compound & symmetry & case & functional & remark & result & experiment \\
\hline
In2CS & P3m1 & - & DFT (PBE) & - & B_0 60 GPa & - \\
MgHfN2 & I-42d & gallium dopant on a hafnium site, substituted fraction x = 1/8 & DFT (PBE) & - & calculated largest eigenvalue gap in the neighborhood of the Fermi level 2.570 eV; calculated HOMO-LUMO energy gap ΔE_HL 0.000 eV & - \\
Ag2GeS3(010) surface & Cmc2_1 & film 3.5 angstroms in thickness & PET-MAD-S 1.6+D3(BJ) (machine-learned potential) & - & E_surf 0.38 J m⁻² & - \\
ordered W0.5Mo0.5Se2 & P-3m1 & arsenic dopant on a selenium site (site 1 of 4), substituted fraction x = 1/24 & PBE+D3(BJ) & doubtful & calculated largest eigenvalue gap in the neighborhood of the Fermi level 0.348 eV & W0.5Mo0.5Se2 (monolayer, P63/mmc): optical gap = 1.57 eV (monolayer, 300 K, photoluminescence) \\
ordered Hf1.5Ti1.5N2O3 & Cm & neutral titanium-on-hafnium antisite defect (site 2 of 3), 48-site supercell & r2SCANh & - & calculated largest eigenvalue gap in the neighborhood of the Fermi level 3.023 eV; calculated HOMO-LUMO energy gap ΔE_HL 3.023 eV & - \\
ordered Hf0.75Zr0.25C & R-3m & neutral hafnium vacancy (site 1 of 2), 32-site supercell & DFT (PBE) & - & average DOS within approximately ±0.4 eV of the Fermi level 0.300 states/eV per atom & - \\
CdHgZnTe3 & Imm2 & neutral Zn-on-Cd antisite, 30-atom cell & DFT (PBE) & - & average nearest-neighbor outward relaxation at the defect site -0.147 Å; largest host-atom relaxation distance 0.157 Å & - \\
TiCuAl4 & P4/nmm & (100) surface, 4.0 Å film & DFT (PBE) & - & work function 3.80 eV & - \\
C40 NbSi2(0001) surface & P6_422 & film 4.4 angstroms in thickness & DFT (PBEsol) & - & work function 4.41 eV & NbSi2 (P6222): work function = 4.19 eV (298 K) \\
YCl & R-3m & - & vdW-DF-C09 & - & average DOS within approximately ±0.2 eV of the Fermi level 1.616 states/eV per atom; mean magnitude of the group velocity on the Fermi surface 0.928 10⁵ m/s & - \\
ordered ZnS0.75Se0.25 & Pm & indium dopant on a zinc site (site 1 of 4), x_In = 25% & DFT (PBEsol) & - & cell length a 6.633 Å; unit-cell edge length b 3.892 Å; unit-cell edge length c 6.825 Å; avg. dopant–NN distance (4 neighbors) 2.634 Å; relative variation of the volume per atom 9.823 % & - \\
La3YO6 & Pm & fluorine dopant on an oxygen site (site 6 of 6), x_F = 16.7% & DFT (r2SCAN) & - & cell length a 5.885 Å; unit-cell edge length b 4.046 Å; unit-cell edge length c 6.728 Å; relative variation of the volume per atom 2.016 % & - \\
Na2TaNbO6 & R3 & - & SevenNet-0 (machine-learned potential) & - & B_0 111 GPa & - \\
NbMoReS6 & Cm & - & PBE0 & - & calculated min. direct gap 2.256 eV & - \\
MgCdZnO3 & P3m1 & lithium dopant on a zinc site, substituted fraction x = 1/4 & DFT (PBE) & - & total spin moment m_s of the cell 1 Bohr magnetons; highest spin moment of any atom 0.122 Bohr magnetons & - \\
MgO & - & antimony dopant on a magnesium site, substituted fraction x = 1/16 & DFT (PBE) & - & total spin moment m_s of the cell 0.969 Bohr magnetons; highest spin moment of any atom 0.113 Bohr magnetons & - \\